DFT results

compound; space group; system; functional; theoretical smallest direct gap [eV]; experimental value
tetragonal ordered Sc₀.₅Al₀.₅N; P4/mmm; [100]–[001] shear strain: +3%; r2SCAN; 1.031; -
cubic ZrO2; Fm-3m; -; MS2; 4.058; ZrO2 (monoclinic, P21/c): smallest direct gap 5.3 eV (electron energy loss spectroscopy)